Within WC, Li4Sc2TaNbS8 (#12) (remark: doubtful: it includes the strain energy of another functional's geometry) is found to have a formation energy of -1.50 eV/atom. Within SevenNet-l3i5 (machine-learned potential), HgZn2O3 (#8) is found to have a formation energy of -0.95 eV/atom. Within PBEsol, Ge2Al2S5 (#164) (remark: doubtful: it includes the strain energy of another functional's geometry) is found to have a formation energy of -0.67 eV/atom. tin(IV) selenide (#122) was studied in PBE+D3(BJ) (remark: doubtful: it includes the strain energy of another functional's geometry), where its formation energy equals -0.26 eV/atom. Measurements on SnSe2 (P-3m1) find a formation enthalpy of -120 kJ/mol (298 K, thermochemical tables). A freestanding sheet of GeSb2Se4 (#160) (1-layer) was studied in LDA (remark: doubtful: it includes the strain energy of another functional's geometry), where its formation energy equals -0.22 eV/atom. Within PBEsol, Ga2Al3AsSb4 (#160) is found to have a formation energy of -0.15 eV/atom. Hf2CN (#123) was studied in PET-OMAD-S (machine-learned potential), where its formation energy equals -1.55 eV/atom. V2RuCoGe2 (#31) was studied in r2SCAN, where its formation energy equals -0.21 eV/atom. Within SevenNet-l3i5 (machine-learned potential), NbW (#67) is found to have a formation energy of -0.08 eV/atom. Li4H8O4I3Cl (#6) was studied in PBEsol, where its formation energy equals -1.29 eV/atom. monteponite (cadmium(II) oxide) was studied in rSCAN (remark: doubtful: it includes the strain energy of another functional's geometry), where its formation energy equals -1.26 eV/atom. Experimentally, it has a formation enthalpy of -61 kcal/mol (NaCl structure). Within PW91, rock-salt scandium mononitride (remark: doubtful: it includes the strain energy of another functional's geometry) is found to have a formation energy of -1.97 eV/atom. In the lab, it shows a formation enthalpy of -297.9 kJ/mol (NaCl type, 298 K). TiRu2 (I41/amd) was studied in PBEsol, where its formation energy equals -0.26 eV/atom. RbKTiCl6 (#216) was studied in LDA, where its formation energy equals -2.16 eV/atom. Within PBEsol, zirconium diarsenide (#62) is found to have a formation energy of -0.92 eV/atom. Within PBEsol, In6P4SbAs (#21) is found to have a formation energy of -0.16 eV/atom. Within PBE, ordered Sn0.5Ge0.5O2 (#71) is found to have a formation energy of -1.55 eV/atom. Li6MnCl8 (#225) was studied in MACE-MPA-0 (machine-learned potential), where its formation energy equals -1.78 eV/atom. Within MACE-MPA-0 (machine-learned potential), InGaScAlO6 (R3) is found to have a formation energy of -2.57 eV/atom. Within MACE-MPA-0 (machine-learned potential), In2Ga6P6AsSb (#8) is found to have a formation energy of -0.30 eV/atom. Within PBE+D3(BJ), niobium diselenide (#194) is found to have a formation energy of -0.85 eV/atom. Within RPBE, silicon carbide (#8) (remark: doubtful: it includes the strain energy of another functional's geometry) is found to have a formation energy of 0.61 eV/atom. Measurements on SiC (phase not stated) find a formation enthalpy of -65.3 kJ/mol (298 K, marked uncertain). Within PBE, MgCdIn4O8 (#216) (remark: doubtful: it includes the strain energy of another functional's geometry) is found to have a formation energy of -1.65 eV/atom. Within PET-OMat-S (machine-learned potential), ReCoP (Pnma) is found to have a formation energy of -0.36 eV/atom.